Calculated properties

double perovskite Sr₂ScReO₆; r2SCAN meta-GGA; total magnetic moment per atom: 0.00 μB/atom
Gd₂Pd₆Si (R3̄m, #166); r2SCAN meta-GGA; total magnetic moment per atom: 1.59 μB/atom
GeV2Br6 (C2/m); r2SCAN+U+rVV10; total magnetic moment per atom: 0.00 μB/atom
Sc₃ZrCo (C2/m, #12); r2SCAN meta-GGA; total magnetic moment per atom: 0.10 μB/atom
Tl₂CeNp₂S₆ (C2/m, #12); r2SCAN+rVV10; total magnetic moment per atom: 0.73 μB/atom
Zr4CoPt (I422); r2SCAN meta-GGA; total magnetic moment per atom: 0.00 μB/atom
NbCoCuGa (F4̄3m, #216); r2SCAN meta-GGA; total magnetic moment per atom: 0.00 μB/atom
CsNpBS₄ (P2₁/m, #11); r2SCAN meta-GGA; total magnetic moment per atom: 0.43 μB/atom
CsCrP2Se6S (C2); r2SCAN+rVV10; total magnetic moment per atom: 0.00 μB/atom
K₂CdMnCl₆ (Fm3̄m, #225); r2SCAN+U+rVV10; total magnetic moment per atom: 0.00 μB/atom
Li₂CrVS₄ (C2/m, #12); r2SCAN meta-GGA; total magnetic moment per atom: 0.00 μB/atom
Eu₂NiO₄ (I4/mmm, #139); r2SCAN+U; total magnetic moment per atom: 1.60 μB/atom
BaCo4Sn12 (Im-3); r2SCAN meta-GGA; total magnetic moment per atom: 0.00 μB/atom
MoFeGaC (P3̄m1, #164); r2SCAN meta-GGA; total magnetic moment per atom: 0.00 μB/atom
CsCeSeF2 (Cmcm); r2SCAN+rVV10; total magnetic moment per atom: 0.20 μB/atom
Cs₂MoCl₄F₂ (C2/m, #12); r2SCAN+U+rVV10; total magnetic moment per atom: 0.00 μB/atom
Ti₂NiRh (P4/mmm, #123); r2SCAN meta-GGA; total magnetic moment per atom: 0.00 μB/atom
YbFe₂ (P6₃/mmc, #194); r2SCAN meta-GGA; total magnetic moment per atom: 0.00 μB/atom
Ba3Zn (Cmcm); r2SCAN+rVV10; total magnetic moment per atom: 0.18 μB/atom
EuAl₄ (I4/mmm, #139); r2SCAN meta-GGA; total magnetic moment per atom: 1.40 μB/atom; vs measured: saturation moment per atom 1.4 μB (tetragonal BaAl4-type, single crystal, 1.8 K, magnetisation isotherms up to 7 T)
AgMg₅O₆ (C2/m, #12); r2SCAN meta-GGA; total magnetic moment per atom: 0.00 μB/atom
BaFe₂(PO₄)₂ (P3₁21, #152); r2SCAN+U; total magnetic moment per atom: 0.00 μB/atom
EuPtBr₆ (C2/c, #15); r2SCAN+rVV10; total magnetic moment per atom: 0.87 μB/atom
RbTl₂UCl₆ (R3, #146); r2SCAN+U; total magnetic moment per atom: 0.30 μB/atom
Sr₈ZnAl₂ (C2/m, #12); r2SCAN meta-GGA; total magnetic moment per atom: 0.00 μB/atom
Co₂RhIr₉ (P4/mmm, #123); r2SCAN meta-GGA; total magnetic moment per atom: 0.00 μB/atom
C20H34N6NiO4 (P-1); r2SCAN+rVV10; total magnetic moment per atom: 0.03 μB/atom
Ca₂Mn₂O₅ (Cm, #8); r2SCAN+U; total magnetic moment per atom: 0.89 μB/atom
Ra₂US₆ (P4₂/nmc, #137); r2SCAN+rVV10; total magnetic moment per atom: 0.22 μB/atom
BaMn₂Si₂O₇ (C2/c, #15); r2SCAN+U; total magnetic moment per atom: 0.00 μB/atom
K₂Cu₅(OH)₄Cl₈·2H₂O (Pc, #7); r2SCAN+U; total magnetic moment per atom: 0.03 μB/atom
Li4Ni3Sb(PO4)4 (Pm); r2SCAN+U; total magnetic moment per atom: 0.04 μB/atom